compound & space group & system & functional & result & lab value \\
\hline
MgTi4AlC2 & P-6m2 & on the lattice of MgV4AlC2 & r2SCAN & ⟨d$_{NN}$⟩ 2.228 Å; ⟨d$_{NN}$⟩ (Ti site, 3-fold coordination) 2.036 Å & - \\
orthorhombic Cd$_{2}$SSeTeZn & Imm2, orthorhombic & - & PBEsol & atomic volume 26.7 Å3/atom & - \\
hexagonal perovskite Ba$_{5}$O$_{15}$Ta$_{4}$ & - & +1.6% uniaxial strain along [1-100] & PBEsol & softest optical mode frequency at q = 0 (negative if unstable) 57.49 cm-1 & - \\
tetragonal CuInTi$_{2}$ & P4/mmm, tetragonal & - & r2SCAN & computed band gap E$_{g}$ 0.00 eV & - \\
rutile tin dioxide & P4$_{2}$/mnm, tetragonal & - & HISS & computed band gap E$_{g}$ 4.02 eV & band gap 3.5 eV (approximate) \\
tetragonal niobium arsenide & I4$_{1}$md, tetragonal & +2.4% biaxial strain in the (100) plane & PET-MAD-S 1.6 (machine-learned potential) & atomic volume 18.0 Å3/atom & unstrained NbAs (I41md): volume 17.39 Å³/atom (diffraction) \\
trigonal F$_{2}$Fr$_{3}$H & P$\bar{3}$m1, trigonal & - & HISS & computed band gap E$_{g}$ 3.96 eV & - \\
rhombohedral Hg$_{3}$Mg$_{2}$STe$_{4}$ & R3m, rhombohedral & - & MACE-MPA-0 (machine-learned potential) & atomic volume 34.1 Å3/atom & - \\
trigonal GeSe$_{3}$Sn$_{2}$ & P3m1, trigonal & +1.6% biaxial strain in the (11-20) plane & MACE-MPA-0 (machine-learned potential) & atomic volume 26.4 Å3/atom & - \\
monoclinic Ca$_{6}$S$_{3}$SeTe$_{2}$ & C2, monoclinic & - & PET-OMat-S (machine-learned potential) & formation energy -1.92 eV/atom & - \\
rhombohedral Se$_{3}$SiZn & R$\bar{3}$, rhombohedral & - & PBEsol & elastic stiffness c13 10.64 GPa; elastic stiffness c33 24.63 GPa; elastic stiffness c44 4.47 GPa; Poisson's ratio (Voigt–Reuss–Hill average) 0.295 & - \\
Ca6HfSe7S & I4mm & - & r2SCAN & average high-frequency dielectric constant 5.143; long-wavelength refractive index n$_{∞}$ averaged over polarisation directions 2.268; extraordinary minus ordinary refractive index -0.002 & - \\